DFT results

At the PBEsol level, rock-salt yttrium(III) nitride (Fm-3m) (+1.5% uniaxial strain along [001]) shows a volume per atom of 14.4 Å^3/atom. In experiments on unstrained YN (Fm-3m), the volume is 14.65 Å³/atom (diffraction).
According to r2SCAN, monoclinic Ca3CoC4 (C2/m) (-1% biaxial strain in the (100) plane) has a volume per atom of 15.1 Å^3/atom.
According to GFN1-xTB (tight binding), trigonal Sn6SiC (P3m1) (+1.5% biaxial strain in the (0001) plane) has a volume per atom of 26.7 Å^3/atom.
At the PBEsol level, NbRu5 (Cmmm) shows a volume per atom of 14.0 Å^3/atom.
At the LDA level, monoclinic YSc2In2N5 (C2/m) shows a volume per atom of 12.0 Å^3/atom.
According to r2SCAN, orthorhombic CaZnO2 (Pnma) has a volume per atom of 11.9 Å^3/atom.
According to r2SCAN+D3(BJ), monoclinic TiSnSe4 (C2/m) has a volume per atom of 24.3 Å^3/atom.
According to PBEsol, monoclinic InGa2BN4 (Pm) has a volume per atom of 10.8 Å^3/atom.
At the rev-vdW-DF2 level, C49 hafnium disilicide shows a volume per atom of 16.3 Å^3/atom. When HfSi2 (Cmcm) is measured, the volume is 16.23 Å³/atom (diffraction).
According to r2SCAN, RbLiBr2 (Immm) (at 3 GPa) has a volume per atom of 27.7 Å^3/atom. As measured, RbLiBr2 (Cmcm) at ambient pressure has a volume of 31.56 Å³/atom (diffraction).
At the HSE06 level, tetragonal BaAgSi6 (P4/mmm) shows a volume per atom of 19.5 Å^3/atom.
At the MACE-MPA-0 (machine-learned potential) level, Sn5S3Se2 (Immm) shows a volume per atom of 26.2 Å^3/atom.